{"compound": "hcp titanium", "system": "+1.5% biaxial strain parallel to (0001), zero out-of-plane strain", "method": "PET-MAD-S 1.6 (machine-learned potential)", "lowest optical phonon at the zone centre (negative if imaginary) [cm⁻¹]": 118.3}
{"compound": "carbon", "system": "two-dimensional (2D) nanosheet, biaxially strained in plane by +2.4%", "method": "SCC-DFTB+LJ (tight binding)", "lowest optical phonon at the zone centre (negative if imaginary) [cm⁻¹]": 803.9}
{"compound": "NaCdSb", "space_group": "Pnma", "system": "+1.6% biaxial strain in the (001) plane, other dimensions held", "method": "MACE-MPA-0 (machine-learned potential)", "lowest optical phonon at the zone centre (negative if imaginary) [cm⁻¹]": 36.51}
{"compound": "1T-TiSe2", "space_group": "P-3m1", "system": "at 1 GPa", "method": "PBE+D3(BJ)", "lowest optical phonon at the zone centre (negative if imaginary) [cm⁻¹]": 142.2}
{"compound": "VHfSi2", "space_group": "Pmmm, no. 47", "method": "PET-MAD-S 1.6 (machine-learned potential)", "lowest optical phonon at the zone centre (negative if imaginary) [cm⁻¹]": -140.3}
{"compound": "SrPbHf2O6", "space_group": "I-42m, no. 121", "method": "SevenNet-0 (machine-learned potential)", "lowest optical phonon at the zone centre (negative if imaginary) [cm⁻¹]": -81.97}
{"compound": "BaPbTi2O6", "space_group": "Fm-3m, no. 225", "method": "PBEsol", "lowest optical phonon at the zone centre (negative if imaginary) [cm⁻¹]": -160.3, "mean electronic relative permittivity": 7.722, "long-wavelength refractive index (mean over directions)": 2.779, "birefringence (extraordinary less ordinary index)": 0.000}
{"compound": "BN", "space_group": "Fmm2", "system": "-1.5% biaxial strain in the (010) plane", "method": "rev-vdW-DF2", "lowest optical phonon at the zone centre (negative if imaginary) [cm⁻¹]": 735.2}
{"compound": "Fe5Co3Pd2", "space_group": "P4/mmm, no. 123", "method": "PET-OMat-S (machine-learned potential)", "lowest optical phonon at the zone centre (negative if imaginary) [cm⁻¹]": 62.09}
{"compound": "Mn2Ni4HgGe", "space_group": "R-3m", "method": "SevenNet-l3i5 (machine-learned potential)", "lowest optical phonon at the zone centre (negative if imaginary) [cm⁻¹]": 70.88}
{"compound": "BaBrI", "space_group": "F-43m, no. 216", "system": "same cell size and shape as BaClI", "method": "PET-MAD-S 1.6 (machine-learned potential)", "lowest optical phonon at the zone centre (negative if imaginary) [cm⁻¹]": 88.38}
{"compound": "ordered CdSe0.5Te0.5", "space_group": "R3m, no. 160", "system": "(0001) biaxial strain, ε = +2%", "method": "PET-MAD-S 1.6+D3(BJ) (machine-learned potential)", "lowest optical phonon at the zone centre (negative if imaginary) [cm⁻¹]": 29.19}
{"compound": "3R-WS2", "space_group": "R3m", "system": "-0.8% uniaxial strain along [11-20]", "measured": "unstrained WS2 (3R, R3m): electronic permittivity 19 (in the basal plane, 298 K, derived from reflectance at 0.83 um); unstrained WS2 (layered, uniaxial, P63/mmc): refractive index 2.44 (at 1550 nm, along c, spectroscopic ellipsometry)", "method": "PBE+D3(BJ)", "lowest optical phonon at the zone centre (negative if imaginary) [cm⁻¹]": 295.8, "mean electronic relative permittivity": 11.74, "long-wavelength refractive index (mean over directions)": 3.426}
{"compound": "NiTi2", "space_group": "Fm-3m, no. 225", "method": "PBE", "lowest optical phonon at the zone centre (negative if imaginary) [cm⁻¹]": 218.6}
{"compound": "chalcopyrite copper gallium ditelluride", "system": "(001) biaxial strain, ε = +1.6%", "method": "PET-OMAD-S (machine-learned potential)", "lowest optical phonon at the zone centre (negative if imaginary) [cm⁻¹]": 51.16}
{"compound": "HfNF", "space_group": "F-43m, no. 216", "system": "under uniaxial strain of -3.6% in the [111] direction", "method": "PBEsol", "lowest optical phonon at the zone centre (negative if imaginary) [cm⁻¹]": 244.9, "mean electronic relative permittivity": 6.124}
{"compound": "ordered W0.5Mo0.5Se2", "space_group": "P-6m2, no. 187", "system": "(0001) biaxial strain, ε = +1.6%", "method": "GFN1-xTB (tight binding)", "remark": "doubtful: it relaxed to a cell whose proportions differ from the given one's by over 8%", "lowest optical phonon at the zone centre (negative if imaginary) [cm⁻¹]": 18.48}
{"compound": "Li6CS", "space_group": "P-6m2, no. 187", "method": "MACE-MPA-0 (machine-learned potential)", "lowest optical phonon at the zone centre (negative if imaginary) [cm⁻¹]": 129.2}
{"compound": "CrCdTe2", "space_group": "R3m, no. 160", "method": "PET-OMat-S (machine-learned potential)", "lowest optical phonon at the zone centre (negative if imaginary) [cm⁻¹]": 31.38}
{"compound": "Ba2AlVO6", "space_group": "Pmm2, no. 25", "method": "PET-OMat-S (machine-learned potential)", "lowest optical phonon at the zone centre (negative if imaginary) [cm⁻¹]": -310.1}
{"compound": "AlH2F", "space_group": "P4/mmm, no. 123", "system": "same cell size and shape as GaH2F", "method": "PBEsol", "remark": "doubtful: two programs disagree under PBEsol", "lowest optical phonon at the zone centre (negative if imaginary) [cm⁻¹]": -80.69}
{"compound": "ordered MgS0.5Se0.5", "space_group": "P3m1, no. 156", "method": "LDA", "lowest optical phonon at the zone centre (negative if imaginary) [cm⁻¹]": 69.28}
{"compound": "PbAg4Sb2", "space_group": "R-3m", "method": "PET-MAD-S 1.6 (machine-learned potential)", "lowest optical phonon at the zone centre (negative if imaginary) [cm⁻¹]": 32.30}
{"compound": "RuPt", "space_group": "R-3m, no. 166", "system": "(0001) biaxial strain, ε = -0.5%", "method": "r2SCAN", "lowest optical phonon at the zone centre (negative if imaginary) [cm⁻¹]": 118.6}